Simulation summary

## Au3GeSr2 (space group R-3m), +0.75% (0001) biaxial strain
MACE-MPA-0 (machine-learned potential) results
cell volume per atom: 23.6 A^3/atom

## Si3C2 (space group Cm), -1.6% biaxial strain in the (001) plane
PET-OMAD-S (machine-learned potential) results
cell volume per atom: 11.6 A^3/atom

## CuPt2 (space group I4/mmm)
r²SCAN results
cell volume per atom: 14.1 A^3/atom

## GaNi4Y (space group Cmmm)
MS1 results
cell volume per atom: 13.7 A^3/atom

## Ba2P (space group Fm-3m)
r2SCAN-L results
cell volume per atom: 37.3 A^3/atom

## MgS2Sn (space group R-3m), at 2 GPa
LDA results
cell volume per atom: 20.0 A^3/atom

## rutile VO2 (space group P42/mnm)
mBEEF results
cell volume per atom: 9.8 A^3/atom
measured: volume 9.77 Å³/atom (diffraction)

## P (space group R-3m)
rVV10 results
cell volume per atom: 25.7 A^3/atom
measured: P (Cmce): volume 19.03 Å³/atom (293 K, diffraction)

## ordered Ge0.125Si0.875 (space group P-4m2), -1.5% strain applied along the [001] axis
r²SCAN results
cell volume per atom: 20.3 A^3/atom

## B2GaN2P (space group I-4m2)
MS2 results
cell volume per atom: 9.7 A^3/atom

## GeRe (space group P213)
r2SCAN+SOC results
cell volume per atom: 14.7 A^3/atom

## Al3InN6Sc2 (space group Pm)
HSE results
cell volume per atom: 10.0 A^3/atom

## GeMo2Si7W2 (space group I4mm)
optPBE-vdW results
cell volume per atom: 14.1 A^3/atom

## ordered CdSe0.5S0.5 (space group P-4m2), 2/2 SL
PET-OMat-S (machine-learned potential) results
cell volume per atom: 28.0 A^3/atom

## BCo2 (space group I4/mcm), +1.6% (001) biaxial strain
GGA-PBEsol results
cell volume per atom: 8.5 A^3/atom
measured: unstrained BCo2 (I4/mcm): volume 8.85 Å³/atom (diffraction)

## Cd3Mg2S3Se2 (space group R3m), -3% (0001) biaxial strain
r²SCAN results
cell volume per atom: 24.7 A^3/atom

## ScBrI2 (space group C2/m), at 6 GPa
r2SCAN+D3(BJ) results
cell volume per atom: 29.2 A^3/atom

## Ba6Ca2SrZn3 (space group Cmm2)
HSE results
cell volume per atom: 46.0 A^3/atom

## D019 Fe3Sn (space group P63/mmc), -0.5% strain applied along the [1-100] axis
HSE results
cell volume per atom: 14.8 A^3/atom
measured: unstrained Fe3Sn (P63/mmc): volume 13.98 Å³/atom (diffraction)

## Ge2HfNbTa2 (space group Cmcm), at 5 GPa
HSE results
cell volume per atom: 17.2 A^3/atom

## Ti6CoSe2 (space group P-62m)
GGA-PBEsol results
cell volume per atom: 15.0 A^3/atom

## Mg2TaAlB8 (space group P6/mmm)
GGA-PBEsol results
cell volume per atom: 9.1 A^3/atom

## CdPbSb2 (space group I-42d)
MACE-MPA-0 (machine-learned potential) results
cell volume per atom: 36.6 A^3/atom

## kesterite Cu2GeS4Zn, +1.5% (110) biaxial strain
HSE results
cell volume per atom: 19.3 A^3/atom

## LuO4Sr (space group Cm)
MACE-MPA-0 (machine-learned potential) results
cell volume per atom: 14.7 A^3/atom

## LiMg2NTe (space group P4/mmm)
PET-OMAD-S (machine-learned potential) results
cell volume per atom: 15.7 A^3/atom

## CoCu4Mg2Pt (space group I4/mmm)
SevenNet-l3i5 (machine-learned potential) results
remark: not the ground state
cell volume per atom: 13.5 A^3/atom

## Ag2GaGeSr (space group I4mm)
r²SCAN results
cell volume per atom: 21.6 A^3/atom

## Sr2AuN (space group R-3m)
WC results
cell volume per atom: 23.4 A^3/atom
measured: Sr2AuN (Cmcm): volume 23.61 Å³/atom (diffraction)

## NTiZr2 (space group P63/mmc)
GGA-PBEsol results
cell volume per atom: 16.3 A^3/atom

## Ca4Pt (space group Pm-3m)
PET-OMat-S (machine-learned potential) results
cell volume per atom: 36.4 A^3/atom

## LaGeN2F (space group Cmcm), -2.4% uniaxial strain along [100]
PET-OMat-S (machine-learned potential) results
cell volume per atom: 16.1 A^3/atom